* SnGe3Se2Te2 in Pm: r²SCAN+rVV10 volume 27.0 Å³ per atom
* S in P3$_{2}$21, no. 154: PET-MAD-S 1.6+D3(BJ) (machine-learned potential) volume 24.0 Å³ per atom; vs measured: S (Fddd): volume = 25.78 Å³/atom (diffraction)